Simulation summary

| Crystal | Space group | System | Theory | Remark | Result | experiment |
|---|---|---|---|---|---|---|
| B2 VRu | - | Ag substitutional on vanadium, 1-in-16 replacement | mBEEF | - | DOS within ~0.4 eV of E$_{F}$ 1.197 states/eV per atom | - |
| Ru2 Si1 W1 | - | (110)-oriented film, about 8 Å thick, orientation given in the ordered crystal's axes, with cobalt in place of the outermost ruthenium | PBEsol | - | DOS within ~0.2 eV of E$_{F}$ 0.753 states/eV per atom | - |
| C1 N1 Zr3 | R3m, #160 | Hf substitutional on Zr (next to 3 N), 1-in-21 replacement | HSE06 | doubtful: it includes the strain energy of another functional's geometry | substitution energy E$_{sub}$ 0.01 eV | - |
| ordered ZrSnS$_{3.5}$Se$_{0.5}$ | Pm, #6 | neutral Zr self-interstitial, pure-element reservoirs, 24-atom supercell | LDA | doubtful: it includes the strain energy of another functional's geometry | defect formation enthalpy ΔH$_{f}$ -4.05 eV | - |
| Ag1 In1 Mg2 Se4 | I-42m, #121 | Ga substitutional on In, 1-in-5 replacement | r²SCAN | - | length of lattice vector a 6.063 angstrom; lattice constant c 11.68 angstrom; average nearest-neighbor distance at the 4-coordinate dopant site 2.425 angstrom; atomic volume change ΔΩ/Ω$_{0}$ -1.167 % | - |
| SrMo6Se8 | R-3 | P substituting for Se (3-fold site), 1 in 16 | r²SCAN | - | substitution energy E$_{sub}$ 1.18 eV | - |
| Au3 Pt1 Y4 | Pmm2, #25 | Cu substitutional on Au (site 1 of 3), 1-in-12 replacement | r²SCAN | - | substitution energy E$_{sub}$ 1.35 eV | - |
| H1 Pd3 Tl1 | Pm-3m, #221 | - | SCAN | - | DOS within ~0.4 eV of E$_{F}$ 0.138 states/eV per atom | - |
| WV3SeTe7 | R3m | neutral V vacancy (site 2 of 3), 36-atom cell | PBEsol+DMFT | - | largest paramagnetic-state d-shell local moment at long times 0.789 μ_B; maximum equal-time d-shell moment 2.014 μ_B | - |
| ordered Cd$_{0.75}$Zn$_{0.25}$Se$_{0.5}$Te$_{0.5}$ | Pm, #6 | - | r²SCAN | - | computed width of the largest electronic gap close to E$_{F}$ 0.966 eV; computed energy gap between occupied and unoccupied states 0.966 eV | - |
| PtPd9Ag2 | P4/mmm | neutral Ag-on-Pd antisite (site 2 of 4), 24-atom cell, from the pure elements | PBEsol | - | defect formation enthalpy ΔH$_{f}$ -0.06 eV | - |
| Ag1 Cd2 Ga1 Se4(010) slab | Cm, #8 | 4.2 Å thick film | SevenNet-0 (machine-learned potential) | - | surface energy γ 0.17 J m-2 | - |
| Si1 W1(101) slab | P4/nmm, #129 | 11.0 Å thick film | HISS | - | computed bandgap 0.00 eV | - |
| Hf1 Sc1 Te4 | P2/m, #10 | - | LDA (VWN) | - | DOS within ~0.2 eV of E$_{F}$ 0.372 states/eV per atom | - |
| Pt5 Rh1 | P4/mmm, #123 | - | SCAN+rVV10 | doubtful: it includes the strain energy of another functional's geometry | formation enthalpy -0.01 eV per atom | - |
| C1 N2 Ti9 Zn3 | P-3m1, #164 | - | HSE06 | - | DOS within ~0.4 eV of E$_{F}$ 0.457 states/eV per atom | - |
| germanium monosulfide | P6$_{3}$mc, #186 | atomically thin sheet, 2L | HSE06 | - | computed bandgap 1.77 eV | GeS (Pnma): band gap 1.6 eV (nanostructure, 60 layers, absorption edge) |
| iron dinitride | Pnnm, #58 | - | HSE06 | - | net magnetic moment μ 0.00 μB per atom | - |
| RuOsTe4 | P2/m | - | PET-OMAD-S (machine-learned potential) | - | polycrystalline shear modulus in the Voigt-Reuss-Hill approximation 68.55 GPa; VRH Young's modulus 171.3 GPa; ν (Hill average) 0.249; longitudinal acoustic velocity (polycrystalline average) 4.602 km/s; polycrystalline transverse sound velocity 2.659 km/s; Debye temperature from elastic constants 309.6 K | - |
| Ca5CoO6 | C2/m | neutral Ca vacancy (site 1 of 3), 36-atom cell | SOGGA11 | - | total magnetization of the cell 11 μ_B; highest spin moment of any atom 2.872 μ_B | - |
| ordered SrGa$_{0.5}$Al$_{3.5}$ | P-4m2, #115 | Sn substitutional on Ga, 1-in-4 replacement | HSE06 | - | DOS within ~0.4 eV of E$_{F}$ 0.216 states/eV per atom | - |
| Fe2 Mn1 Ni1 | I4/mmm, #139 | - | HSE06 | - | computed bandgap 0.00 eV | - |
| Ga1 Rh5 Y6(001) slab | Immm, #71 | 21.7 Å thick film | HISS | doubtful: it includes the strain energy of another functional's geometry | surface energy γ 1.29 J m-2 | - |
| Br6 Cs1 Sb1 Sr1 | P312, #149 | - | r²SCAN | - | electron band mass 1.20 m_e | - |
| calcium hexafluoroplatinate | R-3, #148 | Mg substitutional on Ca, 1-in-4 replacement | r²SCAN | - | substitution energy E$_{sub}$ 1.67 eV | - |
| As1 Ga2 In2 N3(11-20) slab | P3m1, #156 | 7.1 Å thick film | HSE06 | - | computed min. direct gap 1.049 eV | - |
| BaCa3Pd2O6 | C2 | - | revTPSS | doubtful: it includes the strain energy of another functional's geometry | formation enthalpy -2.07 eV per atom | - |
| TiCoNi4Al4 | P1 | neutral Ti-on-Al antisite (next to 2 Co and 6 Ni), 30-atom cell, from the pure elements | PBEsol | - | defect formation enthalpy ΔH$_{f}$ 0.31 eV | - |
| As2 Rh2 Y1(100) slab | P4/nmm, #129 | 6.2 Å thick film | AM05 | - | DOS within ~0.2 eV of E$_{F}$ 0.833 states/eV per atom | - |
| BaPtPd2 | C2/m | neutral N interstitial, 36-atom cell | HSE06 | - | DOS within ~0.4 eV of E$_{F}$ 0.401 states/eV per atom | - |
| MnCoNi6 | C2/m | - | optB88-vdW | - | DOS within ~0.4 eV of E$_{F}$ 1.342 states/eV per atom; spin polarisation near the Fermi level -40.15 %; highest spin moment of any atom 3.043 μ_B | - |
| Cu5Zn6 | Immm | - | HSE12s | - | computed bandgap 0.00 eV | - |